Computed values

## Cs4IF3 [Pm-3m]
HSE06 results
calculated bandgap energy: 5.36 eV

## AgErTe$_{2}$ [#166]
HISS results
volume: 29.1 Å³ per atom

## InRhPdZn [#216]
WC results
volume: 15.3 Å³ per atom

## Hf$_{2}$SnSe$_{6}$ [#164], +1.5% biaxial strain in the (0001) plane, other dimensions held
HSE06+D3 results
lowest ω$_{opt}$(Γ) (< 0 if imaginary): 12.77 cm^-1

## Ga$_{5}$PBi$_{3}$Sb [#44]
PBEsol results
lowest ω$_{opt}$(Γ) (< 0 if imaginary): 27.60 cm^-1

## Sn$_{5}$GeSi$_{3}$C [#8], -1.5% biaxial strain in the (001) plane
r²SCAN results
calculated bandgap energy: 0.00 eV

## ZnN6 [P21/c], +1.5% biaxial strain in the (100) plane, other dimensions held
r2SCAN+D3(BJ) results
lowest ω$_{opt}$(Γ) (< 0 if imaginary): 28.96 cm^-1

## LaTaSbO [P4/nmm]
SevenNet-l3i5 (machine-learned potential) results
volume: 21.7 Å³ per atom

## La3MnSb [P4mm]
MACE-MPA-0 (machine-learned potential) results
lowest ω$_{opt}$(Γ) (< 0 if imaginary): 39.51 cm^-1

## defect chalcopyrite manganese gallium selenide, -3.6% biaxial strain in the (001) plane, other dimensions held
LDA results
calculated bandgap energy: 0.00 eV
lab value: MnGa2Se4 (I-4): optical gap 2.5 eV (at 298 K, from a Tauc plot of absorption, on a single crystal)

## Hf$_{2}$Ni [#140]
PET-OMat-S (machine-learned potential) results
remark: without LO-TO splitting
highest Γ-point phonon frequency: 224 cm^-1

## Zr$_{2}$ZnIn [#47]
LDA results
DOS near E$_{F}$ (about ±0.2 eV): 0.690 states/eV per atom
⟨v$_{F}$⟩: 3.859 10⁵ m/s

## ScTaC$_{2}$ [#166]
LDA (VWN) results
DOS near E$_{F}$ (about ±0.2 eV): 0.151 states/eV per atom
⟨v$_{F}$⟩: 5.886 10⁵ m/s

## In$_{3}$Sb$_{2}$ [#164]
HSE03 results
DOS near E$_{F}$ (about ±0.2 eV): 0.307 states/eV per atom

## ordered Sn$_{0.5}$Ge$_{0.25}$Si$_{0.25}$O$_{2}$ [#12]
MGGAC results
conduction-band effective mass: 0.28 m_0

## Ga$_{6}$P$_{2}$As$_{3}$Sb [#115], +3% biaxial strain in the (001) plane
LDA results
remark: without LO-TO splitting
highest Γ-point phonon frequency: 342 cm^-1

## V2Ru [P-3m1]
optB88-vdW results
DOS near E$_{F}$ (about ±0.2 eV): 0.607 states/eV per atom

## ordered Cd$_{0.25}$Zn$_{0.75}$Se [#115], +1.5% biaxial strain in the (110) plane, other dimensions held
HSE06 results
remark: without LO-TO splitting
highest Γ-point phonon frequency: 224 cm^-1

## ordered Mg$_{0.5}$Zn$_{1.5}$Ni [#191], on the lattice of MgPd2Zn3
r2SCAN+rVV10 results
net spin moment: 0.00 μ_B/atom

## MgYNiCu [F-43m]
HSE06 results
calculated bandgap energy: 0.00 eV

## LiICl [#1]
HISS results
calculated lowest direct band-gap energy E$_{dir}$: 3.148 eV

## ordered Na$_{0.5}$Li$_{0.5}$GaTe$_{2}$ [#82]
r2SCAN+D3(BJ) results
volume: 31.6 Å³ per atom

## Ti$_{2}$Rh [#139]
LAK results
remark: doubtful: the average over energy may be far from the value at the Fermi level itself, and can even change the other way
DOS near E$_{F}$ (about ±0.2 eV): 0.426 states/eV per atom

## KSnSe$_{2}$S [#2]
PET-OMat-S (machine-learned potential) results
remark: doubtful: it relaxed to a cell whose proportions differ from the given one's by over 8%
E$_{form}$: -0.65 eV/atom

## MgBeZn$_{2}$S$_{4}$ [#156]
HISS+SOC results
calculated bandgap energy: 4.51 eV

## Cu$_{3}$Si$_{2}$ [#166]
r²SCAN results
DOS near E$_{F}$ (about ±0.2 eV): 0.250 states/eV per atom

## In$_{3}$Al$_{2}$N$_{4}$As [#160], -3% biaxial strain in the (10-10) plane
PET-OMat-S (machine-learned potential) results
remark: without LO-TO splitting
highest Γ-point phonon frequency: 755 cm^-1

## B1 aluminum nitride, -3% biaxial strain in the (110) plane, other dimensions held
r²SCAN results
remark: doubtful: two programs disagree under PBEsol
calculated bandgap energy: 5.11 eV
lab value: unstrained AlN (wurtzite, P63mc): band gap 6.2 eV (298 K)

## Ti$_{3}$PtB$_{4}$ [#47]
r2SCAN+SOC results
E$_{form}$: -1.06 eV/atom

## HfNi$_{4}$Au [#216]
MACE-MPA-0 (machine-learned potential) results
volume: 13.3 Å³ per atom

## ScAlRh$_{2}$ [#71]
PBEsol+DMFT results
calculated bandgap energy: 0.00 eV

## ordered Sr$_{0.5}$Ca$_{0.5}$La$_{2}$InN [#139]
BLYP results
volume: 28.4 Å³ per atom